Calculated properties

With DFT-PBEsol, we obtain for WC-type NbN (P6̄m2) (under biaxial strain of +2% in the (112̄0) plane) (remark: doubtful) a λ_e-ph of 0.090 and an electron mean free path λ (300 K) of 24.70 nm. Experiment gives unstrained NbN (phase not stated) an electron–phonon coupling constant of 0.95 (femtosecond pump-probe reflectivity).
With DFT-PBEsol, we obtain for ScIn2GaN4 (R-3m) a computed E_g of 1.16 eV.
With PBEsol+D3(BJ), we obtain for K3OI (Pm-3m) (at 4 GPa) a harmonic average of the effective mass of holes over crystal directions of 1.071 m_e.
Calculations on wurtzite BP (+3% axial strain along [0001] at fixed cross-section) with GW (G0W0@PBE) yield a computed min. direct gap of 3.468 eV. Experiment gives BP (F-43m) a smallest direct gap of 4.25 eV (film, photo- and electroreflectance).
Calculations on Al (Fm-3m) (+1% uniaxial strain along [110]) with DFT-r2SCAN yield a λ_e-ph of 0.380 and an electron mean free path λ (300 K) of 26.70 nm. Experimentally, unstrained Al (Fm-3m) has an electron–phonon coupling constant of 0.39 (empirical value).
Calculations on hexagonal Au-Ag-Sn compound Au₂AgSn (P6̄m2) with DFT-r2SCAN yield a lattice constant a of 4.259 Å, a mass per unit volume of 11.82 g cm⁻³ and an average nearest-neighbor distance ⟨d_NN⟩ of 2.780 Å.
With DFT-PBEsol, we obtain for B11 ZrAg (P4/nmm) a mass per unit volume of 8.531 g cm⁻³, an average nearest-neighbor distance ⟨d_NN⟩ of 2.878 Å, a lattice constant a of 3.445 Å, a unit cell dimension c of 6.530 Å and an avg. NN distance at the Zr site (12 neighbors) of 3.112 Å. When ZrAg (P4/nmm) is measured, a = 3.47 Å (TiCu type (B11)).
With rev-vdW-DF2, we obtain for hexagonal SiC (P6̄m2) (-1.5% biaxial strain parallel to (0001), zero out-of-plane strain) (remark: without LO-TO splitting) a highest phonon wavenumber at q = 0 (without LO–TO splitting) of 1057 1/cm. In experiments on unstrained SiC (3C (zinc blende), F-43m), the highest zone-centre phonon is 797.5 cm⁻¹ (292 K, FTIR reflectance).
Calculations on hexagonal close-packed Y with optB88-vdW yield a N(E) within ~0.2 eV of E_F of 2.010 states/eV per atom and a Fermi velocity averaged over the Fermi surface of 2.670 10⁵ m/s.
Calculations on Cs2NiF6 (Fm-3m) with TPSS yield a computed min. direct gap of 2.050 eV.
With revTPSS, we obtain for zinc-blende CdS (F-43m) (-3.6% biaxial strain in the (001) plane) a harmonic average of the effective mass of holes over crystal directions of 0.300 m_e, a strain energy E_s of 9.779 meV per atom and an average in-plane stress (tensile positive) of -1.666 GPa. Experimentally, unstrained CdS (wurtzite, P63mc) has a hole mass of 0.8 m_e.
With WC, we obtain for CsCl-type LiAg a N(E) within ~0.2 eV of E_F of 0.290 states/eV per atom, an orientationally averaged unscreened plasma frequency of 7.675 eV and a directionally averaged resistivity–mean free path product of 9.423 10⁻¹⁶ Ω m².
Calculations on WRuN (P4/nmm) with PET-OMAD-S (machine-learned potential) (remark: without LO-TO splitting) yield a highest phonon wavenumber at q = 0 (without LO–TO splitting) of 711 1/cm.
With DFT-PBE, we obtain for defect chalcopyrite ZnGa₂Se₄ a harmonic average of the effective mass of holes over crystal directions of 0.301 m_e.
Calculations on tetragonal AlBAs₂ (P4̄m2) with DFT-PBEsol yield an average volume per atom of 18.0 A^3/atom.
With DFT-PBE, we obtain for rhombohedral ZnSiN₂ (R3m) (under biaxial strain of +3% in the (112̄0) plane) a strain energy E_s of 19.82 meV per atom and an average in-plane stress (tensile positive) of 9.148 GPa.